Computed values

compound; symmetry; case; theory; remark; result; experiment
Y₂CrFe₃Co₂C₂; Fmmm, No. 69; -; DFT-HSE06; doubtful: the cell isn't fully relaxed; enthalpy of formation 0.09 eV per atom; -
Ag4Al7; P1; Zn substituting for Ag (site 2 of 4), 1 in 12; mBEEF; -; electronic DOS in a window of about ±0.4 eV centered on the Fermi energy 0.286 states/eV per atom; -
Zn6AgTi7O21; P1; middle pair; r²SCAN+D3(BJ); -; "total magnetic moment per cell 2 μ_B; largest atomic spin magnetic moment 0.708 μ_B; energy of the pair relative to the two isolated defects -0.292 eV"; -
MgNi₂SbO₆; R3, No. 146; substitutional copper impurity at the nickel site (site 2 of 2), 1/8 substitution; DFT-PBEsol; -; "electronic DOS in a window of about ±0.4 eV centered on the Fermi energy 0.280 states/eV per atom; spin polarisation of the electronic states near the Fermi level 51.34 %; total magnetic moment per cell 8.996 μ_B; largest atomic spin magnetic moment 1.225 μ_B"; -
Ga₄TeS₃; P3m1, No. 156; substitutional bismuth impurity at the tellurium site, 1/4 substitution; DFT (LDA); doubtful: it includes the strain energy of another functional's geometry; substitution energy 0.78 eV; -
Ba₂AuN₂; P-1, No. 2; neutral barium vacancy, calculated in a cell of 30 atoms; DFT-PBEsol; -; electronic DOS in a window of about ±0.4 eV centered on the Fermi energy 0.550 states/eV per atom; -
Cs2BiF6; Fm-3m; (111) surface, 21.5 Å film; HSEsol; -; E_vac − E_F 5.91 eV; -
NaAlF₄; P2₁/m, No. 11; -; DFT-HSE06; -; "calculated largest E_g near the Fermi energy 9.021 eV; calculated gap between the highest occupied and lowest unoccupied levels 9.021 eV"; -
Ba₂ScZrO₆; Fm-3m, No. 225; substitutional molybdenum impurity at the zirconium site, 1/4 substitution; MS0; doubtful; electronic DOS in a window of about ±0.4 eV centered on the Fermi energy 0.493 states/eV per atom; -
gamma-Li₃PS₄; -; -; DFT-HSE06; -; "length of lattice vector a 7.727 Å; unit-cell edge length b 6.583 Å; lattice parameter c 6.186 Å"; a = 7.756, b = 6.563, c = 6.136 Å (298 K, time-of-flight neutron powder diffraction, on the paper's own axes)
InGa₃AsPSb₂; I2₁2₁2₁, No. 24; -; B1WC; doubtful: it includes the strain energy of another functional's geometry; InGa₃P₂Sb₂–InGa₃As₂Sb₂ mixing energy (P-4m2 endmembers as reference) -0.304 meV per atom; -
Hf₂TaS₄Se₂; P-3m1, No. 164; -; r²SCAN+D3(BJ); -; enthalpy of formation -1.56 eV per atom; -
Ti₇VMo₄Co₄; Fd-3m, No. 227; dopants on mutually distant sites; HSE12s; doubtful: it includes the strain energy of another functional's geometry; energy of the pair relative to the two isolated defects 0.315 eV; -
Hf₅SnSb₂; I4/mcm, No. 140; -; DFT-PBEsol; -; "C33 197.8 GPa; C44 36.82 GPa; ν_VRH 0.315; polycrystalline longitudinal sound velocity 4.013 km/s; transverse acoustic velocity v_T in polycrystalline form 2.084 km/s; Debye temperature from elastic constants 251.8 K"; -
Pt₄CuSe₈; R-3m, No. 166; neutral antisite copper on the selenium sublattice (3-fold site), 26 atoms per supercell, pure elements as reference; PET-OMat-S (machine-learned potential); -; defect formation energy 2.17 eV; -
Ba4SSe3; R-3m; -; r²SCAN+D4; -; average volume per atom 35.5 Å^3/atom; -
Zr3Rh2PdAlIn2; Amm2; -; DFT-HSE06; -; average volume per atom 18.4 Å^3/atom; -
V₂In; I4/mmm, No. 139; (100) slab, film thickness 6.3 Å; DFT-r2SCAN; -; γ_surf 2.20 J/m2; -
AlN; P42/mnm; -; DFT-r2SCAN; -; average volume per atom 10.8 Å^3/atom; AlN (P63mc): volume = 10.43 Å³/atom (diffraction)
AgNCO; R-3; Fe substituting for Ag, 1 in 6; PBEsol+U; -; "total magnetic moment per cell 3 μ_B; largest atomic spin magnetic moment 3.070 μ_B"; -
PbSnO₃; C2/m, No. 12; (110) slab, film thickness 12.7 Å; DFT-r2SCAN; -; EA 3.20 eV; -
InSbSe3; P3m1; sheet, 3 layers; r²SCAN+D3(BJ); -; energy of cleavage 0.36 J/m2; -
Ag2Cu3; P4/nmm; Zn substituting for Ag (13-fold site), 1 in 16; DFT-r2SCAN; -; electronic DOS in a window of about ±0.4 eV centered on the Fermi energy 0.284 states/eV per atom; -
Mg₃Pd₄Al₂; P-3m1, No. 164; (0001) slab, film thickness 8.4 Å; DFT-HSE06; -; electronic DOS in a window of about ±0.2 eV centered on the Fermi energy 0.287 states/eV per atom; -
MgY₂F₈; C2/m, No. 12; -; mBEEF; doubtful: it includes the strain energy of another functional's geometry; enthalpy of formation -4.26 eV per atom; -
high-pressure clinoenstatite (MgSiO₃); C2/c, No. 15; substitutional antimony impurity at the silicon site, Sb doping level: 25%; DFT-r2SCAN; -; "calculated largest E_g near the Fermi energy 2.350 eV; calculated gap between the highest occupied and lowest unoccupied levels 0.540 eV"; undoped MgSiO3 (enstatite, Pbca): band gap = 8.8 eV (300 K, normal-incidence specular reflectance)
Ca₈BiSbTe₄Br₂; C222, No. 21; -; r²SCAN+D4; -; calculated energy band gap 0.83 eV; -
MgLa₂Cu₃Zn₄; P-4m2, No. 115; neutral antisite lanthanum on the magnesium sublattice, 40 atoms per supercell, pure elements as reference; DFT-HSE06; doubtful: it includes the strain energy of another functional's geometry; defect formation energy 0.34 eV; -
Nb₄InC₂P; P-6m2, No. 187; -; rev-vdW-DF2; -; electronic DOS in a window of about ±0.4 eV centered on the Fermi energy 0.413 states/eV per atom; -
Ca₃Mg₂Ag; P4/mmm, No. 123; neutral antisite magnesium on the silver sublattice, 24 atoms per supercell, pure elements as reference; PET-OMat-S (machine-learned potential); -; defect formation energy 0.60 eV; -
ZnIr₂Sn₂; P-3m1, No. 164; (10-10) slab, film thickness 11.3 Å; DFT-r2SCAN; -; E_vac − E_F 4.64 eV; -
BaCoRhGe2; I-4m2; (100) surface, 6.1 Å film; DFT-r2SCAN; -; E_vac − E_F 3.33 eV; -